Mg3ZnO4 (Cmmm), -1.2% biaxial strain in the (001) plane
functional: DFT (PBE)
static dielectric constant ε0: 14

LiAg (Pm-3m), on the lattice of ScAg
functional: r2SCAN meta-GGA
computed E_gap: 0.0 eV

ZrS2 (P-3m1, no. 164)
functional: optB88-vdW
remark: without LO-TO splitting
maximum zone-center phonon frequency (no LO-TO splitting): 318 1/cm
measured: highest zone-centre phonon 334 cm⁻¹ (1T trigonal, 300 K, micro-Raman spectroscopy)

GaAl4P3As2 (Imm2), +1% biaxial strain in the (001) plane
functional: CHGNet 0.3.0 (machine-learned potential)
strain energy: 0.661 meV/atom
mean biaxial stress (tension positive): 0.457 GPa

TiAl (P-6m2, no. 187), (11-20) plane strained biaxially by +1.6%, remaining dimensions unchanged
functional: DFT (PBE)
density of states within about 0.2 eV of the Fermi energy: 1.284 states/eV per atom
average Fermi velocity: 2.876 10⁵ m/s
strain energy: 5.585 meV/atom
mean biaxial stress (tension positive): 3.658 GPa

Ti3MoCN (Imm2, no. 44), uniaxial strain ∥ [010]: +3%
functional: DFT (PBE)
computed E_gap: 0.0 eV

In3Se2S, isolated sheet, isotropic in-plane strain of +1%
functional: optB86b-vdW
remark: doubtful
CBM depth below vacuum: 4.8 eV

Cu2InAlO4 (P-3m1, no. 164)
functional: DFT (PBEsol)
a-axis length: 3.062 angstrom
c-axis length: 11.52 angstrom
calculated density: 5.912 g/cm3
⟨dNN⟩: 1.891 angstrom

TbN (Fm-3m, no. 225)
functional: PET-OMat-S (machine-learned potential)
remark: without LO-TO splitting
maximum zone-center phonon frequency (no LO-TO splitting): 115 1/cm

WS2, isolated sheet
functional: HSE06@PBE
VBM depth below vacuum: 5.9 eV

Pb2HfZrO6 (P4/mmm), on the lattice of Pb2HfTiO6
functional: DFT (PBE)
computed E_gap: 2.4 eV

TiAl3-type NbGa3
functional: r2SCAN meta-GGA
remark: without LO-TO splitting
maximum zone-center phonon frequency (no LO-TO splitting): 249 1/cm

V2SSe3 (P3m1, no. 156)
functional: optB86b-vdW
computed E_gap: 0.0 eV

ScGaO3 (P63/mmc), -2.4% biaxial strain in the (11-20) plane
functional: DFT-LDA
strain energy: 11.65 meV/atom
mean biaxial stress (tension positive): -7.146 GPa

CoNi5O6 (P-3m1, no. 164), -1.2% (0001) biaxial strain
functional: DFT (PBEsol)
a-axis length: 2.868 angstrom
c-axis length: 14.69 angstrom
calculated density: 7.114 g/cm3
⟨dNN⟩: 2.056 angstrom
minimum first-shell distance around Co: 2.090 angstrom
longest Co–X distance (X = first-shell neighbor): 2.090 angstrom

NaFeO2 (C2/m, no. 12), +1.6% (100) biaxial strain
functional: DFT (PBE)
cell volume per atom: 11 A^3/atom
measured: unstrained NaFeO2 (Pna21): volume 13.60 Å³/atom (diffraction)